Calculated properties

We ran DFT-r2SCAN on intermetallic Ti3Co4Pt (R-3m, #166) and found that its atomic volume is 12.6 A^3/atom.

When D019 Mn3Sn is calculated with r2SCAN+rVV10, the magnetization M is 2.76 μB/atom.

We ran PET-OMAD-S+D3(BJ) (machine-learned potential) on the magnesium hafnium nitride MgHfN2 (P3m1, #156) and found that its enthalpy of formation is -1.57 eV per atom.

When Pt3HgIn2 (P4/mmm) (+4.5% biaxial strain in the (001) plane) is calculated with DFT-PBEsol, the density of states N(E) averaged over approximately EF ± 0.2 eV is 0.422 states/eV per atom and the average in-plane stress (σxx + σyy)/2 (tensile > 0) is 0.213 GPa.

We ran DFT-HSE06 on the tantalum vanadium zirconium selenide TaVZr2Se8 (P-1, #2) (remark: doubtful) and found that its theoretical VBM–CBM gap is 0.30 eV.

We ran DFT-r2SCAN on Sb4SiSe8 (F-43m, #216) and found that its electron effective mass is 0.23 m_e.

When intermetallic FeGa3 (P42/mnm, #136) (+4.5% shear strain between [100] and [001]) is calculated with DFT-r2SCAN, the strain energy per atom is 8.793 meV/atom and the τ_shear is 4.023 GPa.

When Pd10AlGaAs2 (I4/mmm) is calculated with PBEsol+DMFT, the largest paramagnetic-state d-shell local moment at long times is 0.026 Bohr magnetons, the maximum short-time (τ = 0) d-shell moment is 0.741 Bohr magnetons and the quasiparticle mass renormalisation is 1.032.

We ran DFT-PBEsol on anatase-type SnO2 and found that its theoretical smallest direct gap is 1.995 eV. Experimentally, SnO2 (rutile, P42/mnm) has a band gap of 3.5 eV.

We ran PET-OMat-S (machine-learned potential) on Co (Fm-3m, #225) and found that its bulk modulus K is 169 GPa. Experimentally, it has a bulk modulus of 182 GPa (300 K).

We ran r2SCAN+D3(BJ) on In2H2FBr3 (P3m1, #156) and found that its atomic volume is 18.3 A^3/atom.

When SnS2 (P21/c) (-2% biaxial strain in the (100) plane) is calculated with HSE06+D3, the atomic volume is 28.5 A^3/atom.

We ran AM05 on LiBaSr3B3N6 (R-3m) and found that its atomic volume is 15.1 A^3/atom.

When ordered MgTe0.2Se0.8 (Immm, #71) (-1% biaxial strain in the (100) plane) is calculated with DFT-HSE06, the theoretical VBM–CBM gap is 1.72 eV.

When Rh4Sb4SeS3 (R3) (+3% biaxial strain in the (0001) plane, other dimensions held) is calculated with SCAN0, the theoretical VBM–CBM gap is 2.17 eV.

When ordered CoPTe0.625Se0.375 (P1, #1) is calculated with TPSSh, the theoretical VBM–CBM gap is 0.98 eV.

We ran MACE-MPA-0 (machine-learned potential) on YBiO2Te (P21/m) (remark: without LO-TO splitting) and found that its highest optical phonon frequency at Γ is 447 cm^-1.

We ran PBEsol+DMFT on VZrS2Se2 (C2/m, #12) and found that its largest paramagnetic-state d-shell local moment at long times is 0.969 Bohr magnetons, its maximum short-time (τ = 0) d-shell moment is 1.964 Bohr magnetons and its quasiparticle mass renormalisation is 1.786.

We ran HSE06+D3 on 3R-WS2 (R3m, #160) and found that its electron effective mass is 0.53 m_e.

We ran SevenNet-0 (machine-learned potential) on Cd5HgS3TeSe2 (Cm) (-1.6% biaxial strain in the (001) plane) and found that its strain energy per atom is 2.446 meV/atom and its average in-plane stress (σxx + σyy)/2 (tensile > 0) is -0.853 GPa.

When intermetallic CrRuFeGa (F-43m, #216) is calculated with WC, the enthalpy of formation is -0.08 eV per atom.

When HfTi2C4 (Immm) (on the lattice of HfTi2B4) is calculated with DFT-PBEsol, the mean NN distance is 1.988 Å and the mean first-shell distance at the C site is 1.841 Å.

We ran DFT (LDA) on intermetallic Ir2NiCuAl2 (P4mm, #99) (-2.4% uniaxial strain along [110]) and found that its density of states N(E) averaged over approximately EF ± 0.4 eV is 0.547 states/eV per atom.

When intermetallic YTiAu6 (Pmm2, #25) is calculated with SevenNet-l3i5 (machine-learned potential), the enthalpy of formation is -0.52 eV per atom.